First-principles data

Within WC, an ultrathin sheet of CrSbS3 (+2.4% in-plane biaxial strain) is found to have a calculated band-gap energy of 0.0 eV.

cubic SrSnO3 (space group Pm-3m) (in the CaSnO3 lattice) was studied in GW (G₀W₀@PBE), where its calculated band-gap energy equals 3.7 eV. Experiment gives unstrained SrSnO3 (Pnma) a band gap of 3.9 eV (powder, 295 K, UV-Vis-NIR reflectance).

Re2Cr (space group P-3m1) (+2.4% (10-10) biaxial strain) was studied in DFT-PBE, where its calculated band-gap energy equals 0.0 eV.

Within GW (G₀W₀@PBEsol), Al4Se3S (space group P3m1) is found to have a calculated band-gap energy of 2.0 eV.